First-principles data

Calculations on Y2NBi (P4/nmm) with DFT (PBEsol) yield an average volume per atom of 22.7 Å³/atom.
With r2SCAN+rVV10, we obtain for hexagonal ZnPbSSe (P6_3mc) (at 2 GPa) an average volume per atom of 24.2 Å³/atom.
Calculations on Co4HfNbSi4 (Cmmm) with r2SCAN meta-GGA yield an average volume per atom of 12.8 Å³/atom.
With DFT (PBEsol), we obtain for rhombohedral ScKTe2 (R3m) an average volume per atom of 31.4 Å³/atom.
Calculations on orthorhombic Ga2Ag3Ca (Cmmm) (+2% biaxial strain in the (001) plane) with HSE06 hybrid DFT yield an average volume per atom of 20.6 Å³/atom.
Calculations on tetragonal magnesium indium selenide (I422) with optB88-vdW yield an average volume per atom of 27.5 Å³/atom.
Calculations on TiS (P63/mmc) with vdW-DF-cx yield an average volume per atom of 14.6 Å³/atom. Experimentally, it has a volume of 15.18 Å³/atom (diffraction).
With DFT (PBEsol), we obtain for CuInAl3GaO8 (R3m) (-0.5% biaxial strain in the (0001) plane) an average volume per atom of 10.1 Å³/atom.
Calculations on Hf8In (I4/mmm) with MACE-MPA-0 (machine-learned potential) yield an average volume per atom of 22.1 Å³/atom.
Calculations on Ru2PtAl3 (Cmmm) with r2SCAN meta-GGA yield an average volume per atom of 13.5 Å³/atom.
Calculations on monoclinic CoTe5 (P2/m) (at 1 GPa) with r2SCAN meta-GGA yield an average volume per atom of 28.4 Å³/atom.
With optB88-vdW, we obtain for monoclinic ZnMgO2 (Cm) an average volume per atom of 12.2 Å³/atom.
Calculations on Ge3SnS3Se (R3m) with PET-OMAD-S (machine-learned potential) yield an average volume per atom of 21.1 Å³/atom.
Calculations on orthorhombic Mg5CaGe2O2 (Imm2) with DFT (PBEsol) yield an average volume per atom of 15.9 Å³/atom.
With MS1, we obtain for Y2SbO2 (I4/mmm) an average volume per atom of 19.7 Å³/atom.
With DFT (PBEsol), we obtain for NaCuC2 (P4/mmm) (+0.5% uniaxial strain along [100]) an average volume per atom of 17.0 Å³/atom.